Simulation summary

formula; space group; case; method; remark; result; observed
tetragonal LiMnAs; P4/nmm; -; DFT-PBE; -; V/N 15.0 Å^3/atom; -
altaite (PbTe); -; -; B3LYP; -; computed energy gap 1.52 eV; band gap = 0.19 eV (rock salt, 4 K, earlier experiment)
MgZnO2; P3m1; -4.5% biaxial strain in the (0001) plane; DFT-PBEsol; without LO-TO splitting; highest-frequency Γ mode without LO–TO splitting 573 cm^-1; -
hexagonal FeTaP2I2; P-6m2; -; PBE+D3(BJ); -; magnetic moment per atom 0.21 μB/atom; -